Calculated properties

At the GGA-PBEsol level, rhombohedral MgCd4Te5 in R3m, #160 ([1-100] axis strained by +2.25%, remaining dimensions unchanged) shows a min. optical phonon freq. at Γ (imag. as negative) of 20.92 1/cm.

At the MACE-MPA-0+D3(BJ) (machine-learned potential) level, InCu3O2 in P2 (remark: doubtful: it relaxed to a cell whose proportions differ from the given one's by over 8%) shows a min. optical phonon freq. at Γ (imag. as negative) of 20.31 1/cm.

According to HSE06 hybrid DFT, ferroelectric LiNbO3 in R3c, #161 (-0.5% (11-20) biaxial strain) has a c of 13.77 Å, a mass density of 4.696 g/cm^3, an avg. NN distance r_NN of 1.902 Å, a distance from lithium to the closest atom in its first coordination shell of 2.048 Å, a distance from lithium to the furthest atom in its first coordination sphere of 2.248 Å and an ε_zz (z normal to the (11-20) plane) of 0.322 %. In experiments on unstrained LiNbO3 (R3c), a = 5.148, c = 13.848 Å (powder XRD) and the density is 4.64 g/cm³ (298 K).

At the PBEsol+D3 level, monoclinic LaAuS2 in P2_1/m, #11 (uniaxially strained by +2.4% along [100]) shows a computed energy gap of 1.32 eV.

At the r2SCAN+rVV10 level, monoclinic SnGe3O4 in Pm, #6 shows a mean atomic volume of 16.1 Å³/atom.

According to GGA-PBEsol, hexagonal Lu2CN2O2 in P6_3/mmc, #194 (remark: without LO-TO splitting) has a highest Γ-point phonon frequency of 2230 1/cm.

At the HSE06 hybrid DFT level, SrPdCu4 in P-6m2 shows a mean atomic volume of 16.8 Å³/atom.

At the DFT-LDA level, orthorhombic Rb2K2Au4Se3S in Imm2, #44 (remark: doubtful: it includes the strain energy of another functional's geometry) shows a formation energy from the elements of -0.67 eV/atom.